First-principles data

formula, space group, case, theory, V/N [Å³/atom], measured
matlockite (PbFCl), P4/nmm, -3% uniaxial strain along [001], PBE, 21.1, unstrained PbFCl (P4/nmm): volume = 20.31 Å³/atom (diffraction)
ordered In0.5Ga1.5O3, "Cm, monoclinic", +1% equibiaxial strain in (001), PBE, 12.1, -
MgZn2O3, "P3m1, trigonal", -3% equibiaxial strain in (10-10), PBEsol, 11.5, -
thallium phosphide (TlP), "Pm-3m, cubic", -, PBEsol, 21.2, -
HfSn3O8, "Pmmm, orthorhombic", -, r2SCAN, 12.2, -
HfGe2Si3N8, "Pm, monoclinic", -0.8% equibiaxial strain in (100), PBEsol, 11.8, -
Cs2CuSbF6, "P4/mmm, tetragonal", at 10 gigapascals, PET-OMAD-S (machine-learned potential), 15.5, -
ordered GaP0.5As0.25Sb0.25, "R3m, rhombohedral", -, PBE, 23.8, -
orthorhombic perovskite barium titanate, -, +1% equibiaxial strain in (001), PET-OMAD-S (machine-learned potential), 13.0, unstrained BaTiO3 (Amm2): volume = 12.87 Å³/atom (diffraction)
ScBN2, "R3, rhombohedral", -, PBEsol, 11.6, -
CaHgFeF6, "P-31c, trigonal", -, PBE+U, 15.6, -
ZrWO5, "I4mm, tetragonal", at 2.5 gigapascals, LDA, 18.9, -
ScBiO3, Cm, -, PBEsol, 13.8, ScBiO3 (C2): volume = 13.73 Å³/atom (diffraction)
ordered Mg0.375Zn0.625S0.125Se0.875, "Pm, monoclinic", +3% equibiaxial strain in (010), PET-OMat-S (machine-learned potential), 25.3, -
tellurium (Te), "P4/mmm, tetragonal", -, PBE+D3(BJ), 31.3, Te (P3221): volume = 33.77 Å³/atom (diffraction)
zirconium monosilicide (ZrSi), "P63/mmc, hexagonal", -1.6% equibiaxial strain in (0001), LDA, 19.3, unstrained ZrSi (Cmcm): volume = 17.49 Å³/atom (diffraction)
GaAl2, "P-3m1, trigonal", -, r2SCAN, 16.2, -
ordered Cd0.5Zn0.5S0.5Se0.5, "P-6m2, hexagonal", -, rev-vdW-DF2, 27.0, -
silver sulfide (Ag2S), "Fm-3m, cubic", -, LDA, 18.2, Ag2S (P21/c): volume = 18.90 Å³/atom (diffraction)
InBSb2, "P-4m2, tetragonal", uniaxially strained by +3% along [001], PBEsol, 25.6, -
ordered Al0.5Ga0.5N, "P3m1, trigonal", -, PBE, 11.2, -
HfMnIr2B2, "P-62m, hexagonal", -, PBE, 12.0, -
ordered Ta0.25Nb0.75W, "Cmmm, orthorhombic", -, r2SCAN, 16.8, -
Ga2Al2BP5, R3m, -, GFN1-xTB (tight binding), 20.0, -